First-principles data

| formula | symmetry | system | method | remark | result | measured |
|---|---|---|---|---|---|---|
| cubic AlN | F-43m | (001)-plane biaxial strain: -1.5% | PBEsol | - | calculated min. direct gap 4.151 eV | AlN (F-43m): smallest direct gap = 5.93 eV (film, spectroscopic ellipsometry) |
| GeSn2S2Se4 | P3m1 | cell parameters taken from NbSn2S2Se4 | rVV10 | without LO-TO splitting | top zone-centre optical mode 319 1/cm | - |
| In2Ge2ScGaSe6 | C2 | - | LDA | doubtful: it includes the strain energy of another functional's geometry | E_f -0.6 eV per atom | - |
| intermetallic Cu2In | C2/c | - | MS0 | - | E_f 0.0 eV per atom | Cu2In (η, P63/mmc): formation enthalpy = -24 kJ/mol |